Simulation summary

hexagonal ReB2 (P63/mmc) (on the r2SCAN structure) was studied in RPA, where its ΔH_f equals -0.42 eV atom⁻¹.
Within MS2, In₂BP₃O₁₂ (#176) is found to have a ΔH_f of -2.14 eV atom⁻¹.
orthorhombic SiSe₂ was studied in SCAN, where its ΔH_f equals -0.49 eV atom⁻¹. Experimentally, SiSe2 (Ibam) has a formation enthalpy of -0.61 eV/atom (298 K, thermochemical tables).
Hg₇InS₆Cl₅ (#2) was studied in rVV10, where its ΔH_f equals -0.50 eV atom⁻¹.
Within vdW-DF-cx, Heusler Ni2HfAl (Fm-3m) is found to have a ΔH_f of -0.65 eV atom⁻¹. Experiment gives it a formation enthalpy of -232.8 kJ/mol (high-temperature direct synthesis calorimetry).
NaCl (sodium chloride) was studied in PBE, where its ΔH_f equals -1.85 eV atom⁻¹. Experimentally, it has a formation enthalpy of -411.15 kJ/mol, or -2.1306 eV/atom (298.15 K).
BaPd(IO₃)₄ (#1) was studied in rev-vdW-DF2, where its ΔH_f equals -0.79 eV atom⁻¹.
Ba₂CoWO₆ (barium cobalt tungsten oxide) (#225) was studied in r²SCANh, where its ΔH_f equals -2.67 eV atom⁻¹.